DFT results

Mo₂Sr₅N₇ in P1̄ by HSE06 => calculated lowest direct bandgap 2.12 eV
Ti₄La₄BaO₁₅ in P3c1 by HSE06 => calculated lowest direct bandgap 4.66 eV, calculated band gap with SOC 4.60 eV, mass per unit volume 6.18 g/cc, decomposition energy (negative if stable) 29 meV/atom [experimental value: Ti4La4BaO15 (P-3c1): band gap 3.85 eV (powder, diffuse reflectance onset)]
LaCuOS (lanthanum copper oxysulfide) in P4/nmm by HSE06 => calculated lowest direct bandgap 2.99 eV, mass per unit volume 6.12 g/cc, decomposition energy (negative if stable) -30 meV/atom [experimental value: band gap 3.1 eV (ZrCuSiAs type, direct), density 6.14 g/cm³ (measured density)]
Si₂BAs in I4̄2d by HSE06 => calculated lowest direct bandgap 0.63 eV
MgCa₂Cl₆ in C2/m by r2SCAN+U+rVV10 => calculated lowest direct bandgap 5.80 eV
HgCd3Te4 in P-43m by HSE06 => calculated lowest direct bandgap 1.12 eV [experimental value: Cd0.75Hg0.25Te (alloy, F-43m): optical gap 1.03 eV (film, electrodeposited, annealed at 300 C, optical absorption)]
NiSnBr6 in P-31c by HSE06 => calculated lowest direct bandgap 2.96 eV, calculated band gap with SOC 2.87 eV
Ba4Ta2O9 in P321 by HSE06 => calculated lowest direct bandgap 5.72 eV, mass per unit volume 6.75 g/cc, decomposition energy (negative if stable) -50 meV/atom
Sn₂Cd₂As₃P in C2 by r2SCANh => calculated lowest direct bandgap 0.59 eV, calculated band gap with SOC 0.54 eV, mass per unit volume 5.44 g/cc, decomposition energy (negative if stable) 2 meV/atom
TaGaBr₈ in Cmcm by HSE06 => calculated lowest direct bandgap 3.09 eV
YTlTe₄ in P4/nbm by HSE06 => calculated lowest direct bandgap 1.62 eV, calculated band gap with SOC 0.45 eV
Nb₂Sr₆O₁₁ in P1 by r2SCANh => calculated lowest direct bandgap 4.96 eV, calculated band gap with SOC 4.90 eV, mass per unit volume 5.06 g/cc, decomposition energy (negative if stable) -6 meV/atom
Zn₂SrN₂ in P3̄m1 by HSE06 => calculated lowest direct bandgap 1.65 eV, calculated band gap with SOC 1.65 eV, mass per unit volume 6.09 g/cc, decomposition energy (negative if stable) 14 meV/atom [experimental value: band gap 1.6 eV (powder)]
MoSr₃O₆ in R3̄ by HSE06 => calculated lowest direct bandgap 3.92 eV
Li3BN2 in P42/mnm by HSE06 => calculated lowest direct bandgap 5.23 eV
Bi₄SiTe₇ in P3̄m1 by HSE06 => calculated lowest direct bandgap 0.97 eV
HP-bismuth oxide by HSE06 => calculated lowest direct bandgap 2.63 eV [experimental value: Bi2O3 (β, tetragonal, P-421c): band gap 2.58 eV]
Ga₃In₂La₃O₁₂ in Ia3̄d by r2SCAN => calculated lowest direct bandgap 3.48 eV
RbLiSe in P4/nmm by HSE06 => calculated lowest direct bandgap 3.34 eV, calculated band gap with SOC 3.14 eV
wurtzite lithium chloride by HSE06 => calculated lowest direct bandgap 7.33 eV, mass per unit volume 1.71 g/cc, decomposition energy (negative if stable) -1950 meV/atom [experimental value: LiCl (cubic, Fm-3m): density 2.07 g/cm³ (298 K); LiCl (rock-salt, Fm-3m): band gap 9.5 eV (approximate)]
double perovskite neodymium magnesium titanate by HSE06 (remark: 4f levels left out) => calculated lowest direct bandgap 5.12 eV, calculated band gap with SOC 5.01 eV
Sn₇Ti₃O₂₀ in Cmmm by r2SCANh => calculated lowest direct bandgap 3.38 eV, calculated band gap with SOC 3.38 eV, mass per unit volume 6.25 g/cc, decomposition energy (negative if stable) 30 meV/atom
ZnBa₂TeO₆ in Fm3̄m by r2SCAN0 => calculated lowest direct bandgap 4.16 eV, mass per unit volume 7.05 g/cc, decomposition energy (negative if stable) -54 meV/atom
mullite-type Al₅O₉B by B3LYP => calculated lowest direct bandgap 7.05 eV, mass per unit volume 2.90 g/cc, decomposition energy (negative if stable) -36 meV/atom [experimental value: density 2.92 g/cm³ (ceramic, 99% dense)]